Within r2SCAN, Si₅Ge₃ (P4̄3m) is found to have a Voigt–Reuss–Hill shear modulus of 65.01 GPa, a Young's modulus (Voigt–Reuss–Hill average) of 156.4 GPa, an elastic stiffness coefficient c11 of 153.7 GPa, an elastic stiffness coefficient c12 of 54.61 GPa and an elastic stiffness coefficient c44 of 78.01 GPa.
Within PET-OMat-S (machine-learned potential), In₂AlP₂Sb (I4mm) is found to have a Voigt–Reuss–Hill shear modulus of 27.65 GPa, a Young's modulus (Voigt–Reuss–Hill average) of 71.26 GPa, an elastic stiffness coefficient c11 of 112.5 GPa, an elastic stiffness coefficient c12 of 40.82 GPa, an elastic stiffness coefficient c13 of 31.00 GPa and an elastic stiffness coefficient c33 of 82.58 GPa.
Within PBEsol, w-BN (P63mc) is found to have a Voigt–Reuss–Hill shear modulus of 390.8 GPa, a Young's modulus (Voigt–Reuss–Hill average) of 876.5 GPa, an elastic stiffness coefficient c11 of 952.1 GPa, an elastic stiffness coefficient c12 of 139.1 GPa and an elastic stiffness coefficient c13 of 59.16 GPa. Experiment gives BN (cubic, F-43m) a shear modulus of 405 GPa (polycrystal, 298 K). Experiment gives BN (hexagonal, P63/mmc) a Young's modulus of 85.5 GPa (ceramic, 298 K, hot-pressed, parallel to pressing direction).
HfTaNbC3 (I4mm) was studied in SevenNet-l3i5 (machine-learned potential), where its Voigt–Reuss–Hill shear modulus equals 164.2 GPa, its Young's modulus (Voigt–Reuss–Hill average) equals 411.7 GPa, its elastic stiffness coefficient c11 equals 491.4 GPa, its elastic stiffness coefficient c12 equals 235.1 GPa, its elastic stiffness coefficient c13 equals 114.5 GPa and its elastic stiffness coefficient c33 equals 599.9 GPa.
Within MACE-MPA-0 (machine-learned potential), TiPt₂Al₃ (P3̄m1) is found to have a Voigt–Reuss–Hill shear modulus of 36.94 GPa, a Young's modulus (Voigt–Reuss–Hill average) of 101.2 GPa, an elastic stiffness coefficient c11 of 169.4 GPa, an elastic stiffness coefficient c12 of 108.8 GPa, an elastic stiffness coefficient c13 of 91.02 GPa and an elastic stiffness coefficient c33 of 251.6 GPa.
Within PET-MAD-S 1.6 (machine-learned potential), Ba₂LaTaO₆ (Fm3̄m) is found to have a Voigt–Reuss–Hill shear modulus of 51.83 GPa, a Young's modulus (Voigt–Reuss–Hill average) of 136.5 GPa, an elastic stiffness coefficient c11 of 257.4 GPa, an elastic stiffness coefficient c12 of 57.17 GPa, an elastic stiffness coefficient c44 of 32.26 GPa and a ν (Hill average) of 0.316.
BaSrSnTiO6 (Pmmm) was studied in MACE-MPA-0 (machine-learned potential), where its Voigt–Reuss–Hill shear modulus equals 88.21 GPa, its Young's modulus (Voigt–Reuss–Hill average) equals 220.9 GPa, its ν (Hill average) equals 0.252, its longitudinal wave velocity of the polycrystalline aggregate equals 6.642 km/s, its polycrystalline transverse sound velocity equals 3.823 km/s and its Θ_D (elastic) equals 532.0 K.
PtAg₃ (Pm3̄m) was studied in EAM (force field), where its Voigt–Reuss–Hill shear modulus equals 44.22 GPa, its Young's modulus (Voigt–Reuss–Hill average) equals 120.1 GPa, its elastic stiffness coefficient c11 equals 174.9 GPa, its elastic stiffness coefficient c12 equals 124.5 GPa, its elastic stiffness coefficient c44 equals 64.35 GPa and its ν (Hill average) equals 0.358.
Within SevenNet-l3i5 (machine-learned potential), NiHgAsBr (P3m1) (remark: doubtful: it relaxed to a cell whose proportions differ from the given one's by over 8%) is found to have a Voigt–Reuss–Hill shear modulus of 8.68 GPa, a Young's modulus (Voigt–Reuss–Hill average) of 24.85 GPa, an elastic stiffness coefficient c11 of 63.04 GPa, an elastic stiffness coefficient c12 of 50.76 GPa, an elastic stiffness coefficient c13 of 59.80 GPa and an elastic stiffness coefficient c33 of 112.2 GPa.
LaSc₂LuO₆ (R3) was studied in MACE-MPA-0+D3(BJ) (machine-learned potential), where its Voigt–Reuss–Hill shear modulus equals 72.20 GPa, its Young's modulus (Voigt–Reuss–Hill average) equals 185.5 GPa, its elastic stiffness coefficient c11 equals 286.9 GPa, its elastic stiffness coefficient c12 equals 134.8 GPa, its elastic stiffness coefficient c13 equals 84.01 GPa and its elastic stiffness coefficient c33 equals 174.2 GPa.
Within PBE, Mg₂TeS (P4/mmm) is found to have a Voigt–Reuss–Hill shear modulus of 37.28 GPa, a Young's modulus (Voigt–Reuss–Hill average) of 91.65 GPa, an elastic stiffness coefficient c11 of 107.9 GPa, an elastic stiffness coefficient c12 of 29.36 GPa and an elastic stiffness coefficient c13 of 30.59 GPa.
Sn2GeSiO8 (Cmmm) was studied in MACE-MPA-0 (machine-learned potential), where its Voigt–Reuss–Hill shear modulus equals 116.3 GPa and its Young's modulus (Voigt–Reuss–Hill average) equals 293.7 GPa.
Within MACE-MPA-0+D3(BJ) (machine-learned potential), GeTeO4 (Cmmm) is found to have a Voigt–Reuss–Hill shear modulus of 59.82 GPa and a Young's modulus (Voigt–Reuss–Hill average) of 161.1 GPa.
Al₂PAs (R3m) was studied in SevenNet-0+D3(BJ) (machine-learned potential), where its Voigt–Reuss–Hill shear modulus equals 32.55 GPa, its Young's modulus (Voigt–Reuss–Hill average) equals 86.85 GPa, its elastic stiffness coefficient c11 equals 134.6 GPa, its elastic stiffness coefficient c12 equals 64.07 GPa, its elastic stiffness coefficient c13 equals 59.12 GPa and its elastic stiffness coefficient c33 equals 152.5 GPa.
ZrTi₃Si₄ (P2₁/m) was studied in PET-MAD-S 1.6 (machine-learned potential), where its Voigt–Reuss–Hill shear modulus equals 92.69 GPa, its Young's modulus (Voigt–Reuss–Hill average) equals 226.2 GPa, its ν (Hill average) equals 0.220, its longitudinal wave velocity of the polycrystalline aggregate equals 7.473 km/s, its polycrystalline transverse sound velocity equals 4.477 km/s and its Θ_D (elastic) equals 590.4 K.
Within vdW-DF-cx+U, hafnia (Fm3̄m) (constrained to the CeO₂ lattice) is found to have a Voigt–Reuss–Hill shear modulus of 39.35 GPa, a Young's modulus (Voigt–Reuss–Hill average) of 100.8 GPa, an elastic stiffness coefficient c11 of 307.8 GPa, an elastic stiffness coefficient c12 of -39.25 GPa and an elastic stiffness coefficient c44 of 4.15 GPa. Measurements on unstrained HfO2 (P21/c) find a shear modulus of 109.2 GPa (powder, sonic resonance at room temperature) and a Young's modulus of 283.6 GPa (powder, sonic resonance at room temperature).
Within MACE-MPA-0 (machine-learned potential), rock-salt cadmium oxide is found to have a Voigt–Reuss–Hill shear modulus of 42.13 GPa, a Young's modulus (Voigt–Reuss–Hill average) of 113.4 GPa, an elastic stiffness coefficient c11 of 179.0 GPa, an elastic stiffness coefficient c12 of 94.87 GPa, an elastic stiffness coefficient c44 of 42.18 GPa and a ν (Hill average) of 0.346.
Within MACE-MPA-0 (machine-learned potential), Sn₃S₂Se (P3̄m1) (constrained to the Pb₃S₂Se lattice) is found to have a Voigt–Reuss–Hill shear modulus of 20.15 GPa, a Young's modulus (Voigt–Reuss–Hill average) of 50.89 GPa, an elastic stiffness coefficient c11 of 60.34 GPa, an elastic stiffness coefficient c12 of 20.36 GPa, an elastic stiffness coefficient c13 of 25.98 GPa and an elastic stiffness coefficient c33 of 56.50 GPa.
sodalite-type magnesium oxide was studied in PBE, where its Voigt–Reuss–Hill shear modulus equals 34.61 GPa, its Young's modulus (Voigt–Reuss–Hill average) equals 92.54 GPa and its ΔE relative to the B1 phase equals 135.2 meV atom⁻¹. As measured, MgO (Fm-3m) has a shear modulus of 131 GPa and a Young's modulus of 310 GPa (ceramic, typical value).
PbB₂SiO₆ (R3̄) was studied in SevenNet-0 (machine-learned potential), where its Voigt–Reuss–Hill shear modulus equals 54.72 GPa, its Young's modulus (Voigt–Reuss–Hill average) equals 143.5 GPa, its elastic stiffness coefficient c11 equals 293.6 GPa, its elastic stiffness coefficient c12 equals 83.46 GPa, its elastic stiffness coefficient c13 equals 89.94 GPa and its elastic stiffness coefficient c33 equals 124.4 GPa.
ZnBi₂SnO₆ (R3) was studied in MACE-MPA-0 (machine-learned potential), where its Voigt–Reuss–Hill shear modulus equals 16.13 GPa, its Young's modulus (Voigt–Reuss–Hill average) equals 45.32 GPa, its elastic stiffness coefficient c11 equals 160.9 GPa, its elastic stiffness coefficient c12 equals 100.3 GPa, its elastic stiffness coefficient c13 equals 32.43 GPa and its elastic stiffness coefficient c33 equals 106.6 GPa.
L12 Ag₃In was studied in PET-MAD-S 1.6 (machine-learned potential), where its Voigt–Reuss–Hill shear modulus equals 20.78 GPa, its Young's modulus (Voigt–Reuss–Hill average) equals 56.95 GPa, its elastic stiffness coefficient c11 equals 88.17 GPa, its elastic stiffness coefficient c12 equals 65.52 GPa and its elastic stiffness coefficient c44 equals 31.18 GPa. Experimentally, Ag3In (alloy, P63/mmc) has a Young's modulus of 82.3 GPa (303 K, nanoindentation).
Within PET-OMat-S (machine-learned potential), YSc₂Ga₂N₅ (R3̄m) is found to have a Voigt–Reuss–Hill shear modulus of 67.04 GPa, a Young's modulus (Voigt–Reuss–Hill average) of 178.9 GPa, an elastic stiffness coefficient c11 of 337.7 GPa, an elastic stiffness coefficient c12 of 124.5 GPa, an elastic stiffness coefficient c13 of 86.02 GPa and an elastic stiffness coefficient c33 of 353.0 GPa.
Within PET-OMat-S (machine-learned potential), HfZrVN₃ (P3m1) is found to have a Voigt–Reuss–Hill shear modulus of 131.8 GPa, a Young's modulus (Voigt–Reuss–Hill average) of 332.5 GPa, an elastic stiffness coefficient c11 of 385.0 GPa, an elastic stiffness coefficient c12 of 139.6 GPa, an elastic stiffness coefficient c13 of 165.2 GPa and an elastic stiffness coefficient c33 of 385.3 GPa.